Calculated properties

crystal, space group, case, theory, remark, result, observed
InAg, -, "film, in (100) orientation,, around 7 Å in thickness, indices relative to the ordered structure's axes, outermost In exchanged for Bi", r2SCAN+rVV10, -, vacuum work function 4.21 eV, -
ZrHf2C3, "P2/m, No. 10", -, PBE, -, DOS within ~0.4 eV of E_F 0.144 states/eV per atom, -
trigonal Te(0001) surface, "P3121, No. 152", slab thickness = 8.0 Å, r2SCAN, -, surface energy per unit area 0.55 J/m2, -
YbNaS2, "R-3m, No. 166", "neutral xenon in an interstitial position (Xe_{i}), 28-atom supercell, referenced to the pure elements", r2SCAN+rVV10, doubtful: it includes the strain energy of another functional's geometry, formation energy 5.69 eV, -
Sn2PtSSe5, Cm, -, rev-vdW-DF2, -, electron effective mass m* 0.50 mₑ, -
ordered TaAs0.5P0.5, -, "film, in (11-20) orientation,, thickness ≈ 10 Å", PBEsol, -, vacuum work function 4.28 eV, -
hexagonal antiperovskite Ba3NSb, -, -, RPBE, -, computed minimum direct energy gap 0.828 eV, -
cuprite (Cu2O), -, "zinc substituting for copper (Zn_{Cu}), 1-in-32 replacement", r2SCAN, -, ΔE_sub 0.39 eV, -
HfZrS4, P2/m, "sheet, 1 layer", HSE06@PBE, -, computed band-gap energy 2.05 eV, -
NbSeTe, P63mc, "sheet, 3 layers", PBE+rVV10L, doubtful, vacuum work function 5.06 eV, -
ordered PdTe0.5Se1.5, "P21, No. 4", "2D sheet, 2L", HSEsol, doubtful, electron affinity 4.19 eV, -
ordered Ga0.5Al0.5As0.5Sb0.5(010) surface, "Cm, No. 8", slab thickness = 10.5 Å, HSE06@PBE, -, computed minimum direct energy gap 1.553 eV, -
ordered Nb0.5Ta0.5(100) surface, "Cmmm, No. 65", slab thickness = 6.5 Å, PET-OMAD-S (machine-learned potential), -, surface energy per unit area 2.68 J/m2, -
NiBaSe2, "R-3m, No. 166", "arsenic substituting for selenium (As_{Se}), 1-in-16 replacement", PET-OMat-S (machine-learned potential), -, ΔE_sub 0.94 eV, -
4H-SnSe2, -, "neutral hydrogen in an interstitial position (H_{i}), biaxially strained by -3% in the (0001) plane, supercell of 24 atoms, selenium-rich", PBE+D3(BJ), -, formation energy 0.60 eV, -
SiC, "Cm, No. 8", -, PET-OMAD-S (machine-learned potential), -, V/N 11.0 Å3/atom, SiC (R3m): volume = 10.34 Å³/atom (diffraction)
MnP-type PtGe(100) surface, "Pnma, No. 62", slab thickness = 11.5 Å, PBEsol, -, mean NN distance 2.482 angstrom; film thickness (nucleus to nucleus) 10.63 angstrom; shortest interatomic distance 2.439 angstrom, -
Al4As3P, P-43m, -, revPBE+D3(BJ), -, electron effective mass m* 0.30 mₑ, -
PtZrSi2(010) surface, "Pmc21, No. 26", slab thickness = 13.9 Å, r2SCAN, -, vacuum work function 3.02 eV, -
sulvanite-type TaCu3S4, -, "neutral copper antisite on the tantalum site (Cu_{Ta}), 32-atom host supercell", r2SCAN, -, net μ_spin per cell 2 μB; highest spin magnetic moment among all atomic sites 0.279 μB, -
CrI3, "P3112, No. 151", "2D sheet, 2L", PBE+D3(BJ), -, electron affinity 4.47 eV, -
δ-HfN(110) surface, -, slab thickness = 4.8 Å, SevenNet-0 (machine-learned potential), -, surface energy per unit area 2.33 J/m2, -
Heusler AlNi2Nb, -, "molybdenum substituting for niobium (Mo_{Nb}), 1-in-8 replacement", PET-OMat-S (machine-learned potential), -, ΔE_sub 0.97 eV, -
Ni4PtPdFe2, "Pmm2, No. 25", -, LDA, -, magnetic moment per atom 1.17 Bohr magnetons per atom, -
ordered Ga0.5Al0.5P0.5Sb0.5, "R3m, No. 160", -, PBEsol, -, DOS within ~0.2 eV of E_F 0.039 states/eV per atom, -
ordered Hf0.5Zr0.5Si(100) surface, "P21/m, No. 11", slab thickness = 10.6 Å, vdW-DF, -, DOS within ~0.2 eV of E_F 0.509 states/eV per atom, -
HfZrCN, R3m, "(11-20) surface, 4.9 Å film", PBE, doubtful: it includes the strain energy of another functional's geometry, surface energy per unit area 3.26 J/m2, -
hexagonal ZnSe(11-20) surface, -, slab thickness = 8.0 Å, PBE+D3(BJ), -, E_vac − E_VBM 5.82 eV, ZnSe (F-43m): ionisation energy = 6.7 eV (sum of band gap and electron affinity)
Cr2MoSi6(001) surface, "C222, No. 21", slab thickness = 6.4 Å, PBE, doubtful, mean NN distance 2.476 angstrom; film thickness (nucleus to nucleus) 4.485 angstrom; shortest interatomic distance 2.374 angstrom, -
Sn2SSe, Pmc21, "sheet, 2 layers", LDA, doubtful, electron affinity 3.79 eV, -
NbZrHfN3(11-20) surface, "P3m1, No. 156", slab thickness = 7.9 Å, r2SCAN, -, surface energy per unit area 2.65 J/m2, -
NbCrS4, "P-6m2, No. 187", -, r2SCAN, "doubtful: a missing or small moment may come from starting with too little spin, or none", DOS within ~0.4 eV of E_F 0.465 states/eV per atom, -